Simulation summary

Task: estimate the PBEsol result for anatase-type ZrO$_2$ (space group I4$_1$/amd, no. 141) (remark: without LO-TO splitting).
Answer: highest phonon wavenumber at q = 0 (without LO–TO splitting) 613 cm^-1
As measured, ZrO2 (monoclinic, P21/c) has a highest zone-centre phonon of 757 cm⁻¹ (highest Raman-active mode, Raman spectroscopy).

Q: What does HSE06 give for Rh$_2$LaSi$_2$N (space group I4/mmm, no. 139) (+4.5% biaxial strain parallel to (100)) (remark: without LO-TO splitting)?
A: The highest phonon wavenumber at q = 0 (without LO–TO splitting) is 821 cm^-1.

Q: What does PBEsol give for Ni$_2$CaSi (space group R$\bar{3}$m, no. 166) (remark: without LO-TO splitting)?
A: The highest phonon wavenumber at q = 0 (without LO–TO splitting) is 391 cm^-1.

Q: What does PET-OMat-S (machine-learned potential) give for NiTiB (space group Cmcm, no. 63) (remark: without LO-TO splitting)?
A: The highest phonon wavenumber at q = 0 (without LO–TO splitting) is 868 cm^-1.

Q: What does PBEsol give for K$_2$Rb$_2$SeS (space group Pmn2$_1$, no. 31) (+1% biaxial strain parallel to (010)) (remark: without LO-TO splitting)?
A: The highest phonon wavenumber at q = 0 (without LO–TO splitting) is 180 cm^-1.

Task: estimate the HISS result for AlY$_3$O (space group Pm$\bar{3}$m, no. 221) (remark: without LO-TO splitting).
Answer: highest phonon wavenumber at q = 0 (without LO–TO splitting) 420 cm^-1

Q: What does PBEsol give for ordered Sr$_{0.25}$Ca$_{0.75}$O (space group Pm$\bar{3}$m, no. 221) (+3% biaxial strain in (001), no Poisson relaxation) (remark: without LO-TO splitting)?
A: The highest phonon wavenumber at q = 0 (without LO–TO splitting) is 396 cm^-1.

Q: What does GFN1-xTB (tight binding) give for wurtzite GaAs (space group P63mc) (remark: without LO-TO splitting)?
A: The highest phonon wavenumber at q = 0 (without LO–TO splitting) is 216 cm^-1.
When GaAs (P63mc) is measured, the highest zone-centre phonon is 267 cm⁻¹ (nanostructure, Raman scattering at room temperature).

Q: What does N12 give for HfWSn (space group I4/mmm) (remark: without LO-TO splitting)?
A: The highest phonon wavenumber at q = 0 (without LO–TO splitting) is 214 cm^-1.

Task: estimate the r²SCAN result for HfBi$_2$CaO$_6$ (space group R3, no. 146) (-3.6% biaxial strain in (0001), no Poisson relaxation) (remark: without LO-TO splitting).
Answer: highest phonon wavenumber at q = 0 (without LO–TO splitting) 702 cm^-1

Q: What does optPBE-vdW give for LaInRb$_2$S$_4$ (space group P2/m, no. 10) (remark: without LO-TO splitting)?
A: The highest phonon wavenumber at q = 0 (without LO–TO splitting) is 267 cm^-1.

Task: estimate the GFN1-xTB (tight binding) result for zinc-blende Si$_{0.5}$Ge$_{0.5}$ (+2.4% biaxial strain in (110), no Poisson relaxation) (remark: without LO-TO splitting).
Answer: highest phonon wavenumber at q = 0 (without LO–TO splitting) 309 cm^-1
Measurements on Si0.5Ge0.5 (diamond-type random alloy, Fd-3m) find a highest zone-centre phonon of 490 cm⁻¹ (film, 300 K, Raman scattering).

Q: What does SevenNet-l3i5 (machine-learned potential) give for CsIF$_6$ (space group R$\bar{3}$m, no. 166) (remark: without LO-TO splitting)?
A: The highest phonon wavenumber at q = 0 (without LO–TO splitting) is 512 cm^-1.

Q: What does PBEsol give for AlGa$_2$N$_3$ (space group I$\bar{4}$m2, no. 119) (-0.75% biaxial strain parallel to (110)) (remark: without LO-TO splitting)?
A: The highest phonon wavenumber at q = 0 (without LO–TO splitting) is 738 cm^-1.

Task: estimate the PBEsol result for In$_3$V$_2$Nb (space group C2/m, no. 12) (remark: without LO-TO splitting).
Answer: highest phonon wavenumber at q = 0 (without LO–TO splitting) 237 cm^-1

Q: What does HSE06 give for BaAu2GaGe (space group I-4m2) (-2.25% biaxial strain in the (110) plane) (remark: without LO-TO splitting)?
A: The highest phonon wavenumber at q = 0 (without LO–TO splitting) is 173 cm^-1.